Calculated properties

compound, symmetry, case, functional, remark, result, experimental value
Ga3Al2InSb6, "Cm, No. 8", -, DFT-r2SCAN, doubtful: the cell and its end members may not have kept one structure, mixing enthalpy with respect to Cm GaAlSb2 and Cm GaInSb2 4.698 meV atom⁻¹, -
anti-Ruddlesden–Popper Ca4Bi2O, -, -, DFT-r2SCAN, -, orientationally averaged effective hole mass (harmonic average) 0.230 mₑ, -
ordered W0.5Mo0.5SSe, "P3m1, No. 156", -, PBE+D3(BJ), -, calculated widest gap in the density of states around EF 0.578 eV; calculated HOMO-LUMO gap 0.578 eV, "W0.5Mo0.5SSe (alloy, P63/mmc): optical gap 1.74 eV (nanostructure, UV-Vis absorbance)"
Hf3S5Se, -, ultrathin sheet, SCAN, -, ionization potential 6.57 eV, -
HfO2, P42/nmc, "(100) surface, 8.9 Å film", HSE06@PBE, -, calculated minimum vertical band gap 4.904 eV, "bulk HfO2 (monoclinic, P21/c): smallest direct gap 5.61 eV (powder, 300 K, diffuse reflectance)"
BiTeCl, P63mc, under +1.6% of biaxial strain in the (0001) plane (on the ordered crystal's own axes), PBE+D3(BJ), -, a 4.310 Å; c-axis lattice parameter 12.23 Å, "BiTeCl (hexagonal layered low-pressure phase, P63mc): a = 4.245, c = 12.399 Å (single crystal, single-crystal XRD)"
Ti3CrN4, "Pm-3m, No. 221", -, MACE-MPA-0 (machine-learned potential), -, bulk modulus K 226 GPa, -
L11 NiCu(11-20) surface, "R-3m, No. 166", 7.4 Å film, DFT-PBEsol, -, density of electronic states g(E) within roughly 0.2 eV on either side of the Fermi level 1.220 states/eV per atom, -
Mg7La, "P4/mmm, No. 123", "neutral Mg monovacancy (site 3 of 4), under +2% of biaxial strain in the (001) plane, 64-atom cell", DFT-PBEsol, -, average nearest-neighbor outward relaxation at the defect site -0.261 Å; maximum host-atom displacement 0.261 Å, -
PtNi3Si4, "Amm2, No. 38", "neutral Ni monovacancy (11-fold site), 32-atom cell", DFT-r2SCAN, -, density of electronic states g(E) within roughly 0.4 eV on either side of the Fermi level 0.275 states/eV per atom, -
SnGeSi10, "Pm, No. 6", -, DFT-PBEsol, -, E_f 0.04 eV per atom, -
PbSnSe2(11-20) surface, "R-3m, No. 166", 8.5 Å film, DFT-PBEsol, -, ionization potential 4.58 eV, -
ordered Hf0.5Ti0.5O2(100) surface, "I-4m2, No. 119", 5.8 Å film, GLLB-SC, -, calculated band gap 4.79 eV, "Hf0.5Ti0.5O2 (orthorhombic, Pbcn): optical gap 3.42 eV (nanostructure, nanocrystalline sputtered film, allowed indirect transition, optical transmission)"
InGa5PSb5, Pmm2, "Si substituting for Ga (site 1 of 5), 20% Si", DFT-PBEsol, -, a 4.258 Å; lattice parameter b 4.441 Å; c-axis lattice parameter 17.47 Å; avg. dopant–NN distance (4 neighbors) 2.484 Å; volume change per atom -1.552 %, -
InAl2P2As, P3m1, "neutral O interstitial, 24-atom cell", DFT-PBEsol, -, maximum host-atom displacement 0.397 Å, -
ordered Ge0.5Si2.5N4, "Pm, No. 6", "C substituting for N (site 2 of 8), 12.5% C", mBJ, -, calculated widest gap in the density of states around EF 2.504 eV; calculated HOMO-LUMO gap 0.000 eV, -
SnPbAl4O8, "Pm, No. 6", -, SevenNet-0+D3(BJ) (machine-learned potential), -, bulk modulus K 62 GPa, -
GaBi(100) surface, "P4/nmm, No. 129", 4.7 Å film, DFT-PBE, -, E_surf 0.32 J m-2, -
CuMnSb, "I-4m2, No. 119", "Cd substituting for Sb, 1 in 8", MACE-MPA-0 (machine-learned potential), -, substitution energy E_sub 0.75 eV, -
RbTlO(100) surface, "P4/nmm, No. 129", 10.2 Å film, HSE06@PBE, -, calculated band gap 1.05 eV, -
W2Co2BAs, Pmn21, "(100) surface, 3.4 Å film", DFT-PBEsol, -, E_surf 2.72 J m-2, -
NaTaO3, R3c, "(11-20) surface, 11.0 Å film", rev-vdW-DF2, -, ionization potential 6.79 eV, -
Ti3Zn3N, "Fd-3m, No. 227", "C substituting for N, 1 in 4", DFT-PBEsol, -, substitution energy E_sub 2.20 eV, -
Hf3ZrSeS7, -, sheet, DFT-PBE, -, electron affinity χ 5.14 eV, -
ordered InTe0.5Se0.5, "C2/m, No. 12", "ultrathin sheet, 2 layers", DFT (LDA), -, calculated minimum vertical band gap 0.966 eV, -
RuRh(100) surface, "C2, No. 5", 12.6 Å film, DFT-r2SCAN, -, work function φ 4.69 eV, -
ordered In0.75Ga0.25Te(100) surface, "I-42m, No. 121", 8.3 Å film, DFT-PBE, -, calculated minimum vertical band gap 0.655 eV, -
ScIn2N3, "Cmc2_1, No. 36", -, DFT-r2SCAN, doubtful, orientationally averaged effective hole mass (harmonic average) 3.425 mₑ, -
CsPbCl3, "R3m, No. 160", -, DFT-PBEsol, -, maximum zone-centre phonon frequency ω_max of the modelled cell 262.8 cm⁻¹, -
rhombohedral LaOF(11-20) surface, "R-3m, No. 166", 8.0 Å film, WC, -, E_surf 0.97 J m-2, -
Fe2Cu4PtNi, "Amm2, No. 38", -, DFT-PBEsol, -, density of electronic states g(E) within roughly 0.4 eV on either side of the Fermi level 0.784 states/eV per atom; spin polarization P close to the Fermi level -59.77 %; largest local spin magnetic moment μ_spin 2.807 μB; mixing enthalpy with respect to P-6m2 Fe6PtNi and P-6m2 Cu6PtNi 52.35 meV atom⁻¹, -
Mn3Sn, P63/mmc, "(0001) surface, 8.5 Å film", DFT-PBE, -, magnetic moment 1.62 μB/atom, -